First-principles data

With vdW-DF-cx, we obtain for CsCl-type ScAl an average volume per atom of 18.9 A^3/atom.
With B3LYP, we obtain for FeBr2 (space group P-3m1) (remark: it relaxed far from the starting structure) a cell parameter a of 3.871 angstrom and a c of 8.950 angstrom. Measurements on it find a = 3.74, c = 6.17 Å (CdI2 type).
With r²SCAN0, we obtain for Cu2MnAl Heusler alloy (space group Fm-3m) an average volume per atom of 13.5 A^3/atom. Measurements on Cu2MnAl (Fm-3m) find a volume of 13.17 Å³/atom (diffraction).
With r²SCAN, we obtain for CaMg2Bi2 (space group P-3m1) an E_form of -0.70 eV/atom.
Calculations on Cu3PS4 (space group Pmn21) with r²SCAN yield an E_form of -0.37 eV/atom.
Calculations on zinc-blende ZnSe with r²SCAN+D3 yield an average volume per atom of 22.4 A^3/atom. Experiment gives ZnSe (F-43m) a volume of 22.55 Å³/atom (diffraction).
Calculations on YCrO4 (space group I41/amd) with rev-vdW-DF2 yield an E_form of -2.79 eV/atom.
With HSE06+D3, we obtain for TlPbI3 (space group Cmcm) a computed energy band gap of 2.69 eV. Experimentally, it has a band gap of 2.23 eV (powder, 295 K, diffuse reflectance).
With revPBE+D3, we obtain for Cs2AgBiBr6 (space group Fm-3m) a rigidity modulus μ of the isotropic aggregate of 9.02 GPa, a Young's modulus (isotropic average) of 23.8 GPa, a polycrystalline Poisson's ratio ν of 0.322, an elastic stiffness constant C11 of 38.1 GPa, an elastic stiffness constant C12 of 14.5 GPa and an elastic stiffness constant C13 of 14.5 GPa. Experiment gives it a Young's modulus of 22.6 GPa, a C11 of 44.5 GPa (by inelastic x-ray scattering, on a single crystal) and a C12 of 19.4 GPa (single crystal, 293 K, Brillouin light scattering).
With BEEF-vdW, we obtain for L12 Pd3Sn (space group Pm-3m) an average volume per atom of 16.9 A^3/atom. When Pd3Sn (Pm-3m) is measured, the volume is 15.71 Å³/atom (diffraction).
Calculations on MgS (space group F-43m) with BLYP yield an E_form of -1.64 eV/atom. Experimentally, MgS (niningerite, Fm-3m) has a formation enthalpy of -348 kJ/mol (298.15 K).
Calculations on rhombohedral AgTaO3 (space group R3c) (r2SCAN-optimized structure) with G₀W₀@PBE yield a computed energy band gap of 3.49 eV.